[DFT-r2SCAN] Os2Mo3Nb3 (R32): volume per atom = 16 Å³/atom
[DFT-HSE06] LiPO3 (P212121): volume per atom = 13 Å³/atom; vs experiment: LiPO3 (P21/c): volume = 11.91 Å³/atom (diffraction)
[r2SCAN+U] Tl2GeMoF6 (Fm-3m): volume per atom = 19 Å³/atom
[DFT-r2SCAN] Hf12SeS2 (R-3): volume per atom = 21 Å³/atom
[r2SCAN+U] FeCoCa2O6 (P21/c): volume per atom = 11 Å³/atom
[DFT-PBE] BeRb2F4 (P-3m1): volume per atom = 19 Å³/atom; vs experiment: BeRb2F4 (Pnma): volume = 16.21 Å³/atom (diffraction)
[r2SCAN+D4] NSF (P1): volume per atom = 18 Å³/atom
[DFT-PBE] Li5SiN3 (C2): volume per atom = 9 Å³/atom
[DFT-r2SCAN] Ni3CrTiSi (R3m): volume per atom = 12 Å³/atom
[HSEsol] SrCa3S4 (Pm-3m): volume per atom = 24 Å³/atom
[DFT-PBEsol] Ir2MnZr (Fm-3m): volume per atom = 16 Å³/atom
[r2SCAN+rVV10] La2CuCrO6 (R-3): volume per atom = 12 Å³/atom
[r2SCAN+rVV10] VPt3 (Pm-3m): volume per atom = 15 Å³/atom; vs experiment: volume = 14.49 Å³/atom (diffraction)
[r2SCAN+rVV10] NbSeBr (P-4m2): volume per atom = 24 Å³/atom
[DFT-r2SCAN] SnGa2Co3 (P-6m2): volume per atom = 15 Å³/atom
[DFT-PBE] calcite-type CoCO3: volume per atom = 10 Å³/atom; vs experiment: volume = 9.39 Å³/atom (diffraction)
[DFT-r2SCAN] MgZr (P-6m2): volume per atom = 22 Å³/atom
[DFT-PBE] HoRbO2 (R-3m): volume per atom = 17 Å³/atom; vs experiment: volume = 16.76 Å³/atom (diffraction)
[DFT-r2SCAN] NiH (Fm-3m): volume per atom = 6 Å³/atom
[DFT-r2SCAN] FeNbGe (Pnma): volume per atom = 15 Å³/atom
[DFT-r2SCAN] Ta3LaSr2O11 (Immm): volume per atom = 14 Å³/atom; vs experiment: volume = 13.71 Å³/atom (diffraction)
[DFT-r2SCAN] Zr2Pd3ZnIn2 (P-4m2): volume per atom = 18 Å³/atom
[r2SCAN+U] MnLiP2O7 (P21): volume per atom = 12 Å³/atom; vs experiment: volume = 11.58 Å³/atom (diffraction)
[DFT-r2SCAN] Rh3Bi2Se2 (C2/m): volume per atom = 21 Å³/atom